Simulation summary

[DFT (LDA)] ordered Sn0.25Ge0.75Se [Cm] (remark: doubtful): electron band mass = 0.41 m0
[HLE17] GePbN2O [Cm]: electron band mass = 0.43 m0
[DFT (LDA)] NaAgLiRhH6 [F-43m]: transverse acoustic velocity vT in polycrystalline form = 2.693 km s⁻¹, θD from the mean sound velocity = 440.9 K
[r2SCAN+D3(BJ)] Y5InN6 [P2/m], +1.6% biaxial strain parallel to (010): elastic strain energy = 8.199 meV atom⁻¹, mean in-plane stress σ∥ (positive = tensile) = 5.660 GPa
[DFT-PBEsol] Ta2O5 [Pmmn], +3% biaxial strain parallel to (001): ⟨ε∞⟩ = 5.457, zero-frequency electronic refractive index (directional average) = 2.336; vs lab value: unstrained Ta2O5 (phase not stated): electronic permittivity 4.84 (refractive index squared), refractive index 2.27 (at 488 nm)
[PET-OMAD-S (machine-learned potential)] Cu3SbS4 [P-43m]: lowest Γ-point phonon frequency excluding acoustic modes (imaginary reported as negative) = 65.66 cm-1
[DFT-HSE06] SrAl4O7 [C2/c], uniaxial ε_[010] = +2%, ε⊥ = 0: calculated Eg (direct) = 5.350 eV; vs lab value: SrAl4O7 (C2/c): optical gap 5.11 eV (powder, doped with 15% Dy3+, combustion synthesis, UV absorption)
[DFT-PBEsol] NaAlS2 [C2/c] (remark: without LO-TO splitting): highest-frequency Γ mode without LO–TO splitting = 497 cm-1
[DFT-r2SCAN] trigonal silver fulminate (AgNCO) [R-3], under 12 GPa: volume = 12.5 Å³/atom; vs lab value: AgNCO (R-3) at ambient pressure: volume 16.27 Å³/atom (diffraction)
[DFT-HSE06] KCa2InBr6 [R3]: calculated Eg (direct) = 4.408 eV
[DFT-PBEsol] Y2S2Te [Immm]: compression modulus = 50 GPa
[optB86b-vdW] HfMoTi2N4 [Pmm2]: electronic density of states near the Fermi level (within about 0.2 eV) = 0.500 states/eV per atom
[optB88-vdW] YZrAl [P4/nmm]: electronic density of states near the Fermi level (within about 0.2 eV) = 1.087 states/eV per atom
[DFT-PBEsol] Sr3SeO6 [R-3]: directionally averaged hole effective mass (harmonic mean) = 2.185 m0, modulus of rigidity (Hill average) = 35.32 GPa, Hill Young's modulus EH = 95.90 GPa, elastic stiffness c11 = 182.9 GPa, elastic stiffness c12 = 82.90 GPa
[DFT-PBEsol] Au2ZnSiS2Te2 [C2]: modulus of rigidity (Hill average) = 18.75 GPa, Hill Young's modulus EH = 49.31 GPa, Hill-averaged Poisson ratio = 0.315, longitudinal acoustic velocity (polycrystalline average) = 3.258 km s⁻¹, transverse acoustic velocity vT in polycrystalline form = 1.695 km s⁻¹
[MACE-MPA-0 (machine-learned potential)] TaPt2 [Immm] (remark: doubtful: it relaxed to a cell whose proportions differ from the given one's by over 8%; without LO-TO splitting): highest-frequency Γ mode without LO–TO splitting = 163 cm-1
[DFT-HSE06] BaPt4In [F-43m]: volume = 19.6 Å³/atom
[DFT-PBEsol] Mg2BeO3 [Cc]: volume = 10.0 Å³/atom
[PBEsol+SOC] CuIr3 [Cmmm]: electronic density of states near the Fermi level (within about 0.4 eV) = 1.246 states/eV per atom
[r2SCAN+D3(BJ)] monoclinic NO2, under 4 GPa: cell length a = 5.556 Å, lattice constant b = 4.315 Å, lattice parameter c = 6.065 Å, mass density = 2.415 g/cm^3, mean nearest-neighbour distance = 1.183 Å, shortest N–neighbor distance in the first coordination shell = 1.182 Å; vs lab value: NO2 (solid, Im-3) at ambient pressure: density 1.979 g/cm³ (78 K); NO2 (P21/c): a = 5.917, b = 4.758 Å (diffraction, on the paper's own axes)
[DFT (LDA)] K2HfRuO6 [Fm-3m] (remark: doubtful: it includes the strain energy of another functional's geometry): E_form = -2.30 eV per atom
[DFT-PBEsol] In4AlP3Sb2 [Imm2], under 2 GPa: lowest Γ-point phonon frequency excluding acoustic modes (imaginary reported as negative) = 25.50 cm-1
[DFT-r2SCAN] Ni4Mg3In5 [P-43m]: cell length a = 6.122 Å, mass density = 6.382 g/cm^3, mean nearest-neighbour distance = 2.643 Å, average distance between Mg and its 4 nearest neighbours = 2.659 Å
[DFT-PBEsol] RbKNaAs [P6_3mc]: volume = 33.5 Å³/atom
[PET-OMAD-S (machine-learned potential)] Sr2SnAgN [P4/mmm]: compression modulus = 50 GPa
[DFT-PBEsol] Y3CuAl3Sn2 [P-62m]: electronic density of states near the Fermi level (within about 0.2 eV) = 0.483 states/eV per atom, modulus of rigidity (Hill average) = 47.58 GPa, Hill Young's modulus EH = 119.0 GPa, elastic stiffness c11 = 124.6 GPa, elastic stiffness c12 = 52.93 GPa, elastic stiffness c13 = 54.77 GPa
[DFT-HSE06] Mg2Bi3As [C2]: calculated Eg (direct) = 0.707 eV
[SOGGA11] NbNi2Si2 [P4/mbm]: electronic density of states near the Fermi level (within about 0.2 eV) = 0.763 states/eV per atom
[DFT-PBEsol] NbAl5 [Cm]: electronic density of states near the Fermi level (within about 0.2 eV) = 0.383 states/eV per atom, modulus of rigidity (Hill average) = 55.68 GPa, Hill Young's modulus EH = 142.3 GPa, isotropically averaged Drude plasma energy = 5.395 eV, ρ0λ averaged over transport directions = 12.74 10⁻¹⁶ Ω m², Hill-averaged Poisson ratio = 0.278
[PBEsol+D3(BJ)] CuAgGeS2Te [Cm], -1.5% biaxial strain parallel to (010): calculated bandgap energy = 0.20 eV
[SOGGA11] Mg3CdZr4Zn4 [I4mm]: electronic density of states near the Fermi level (within about 0.4 eV) = 0.584 states/eV per atom, alloy formation enthalpy from the P4/nmm parent compounds MgZrZn and CdZrZn = -17.47 meV atom⁻¹
[BEEF-vdW] Rb2TeBr4I2 [C2/m]: volume = 42.6 Å³/atom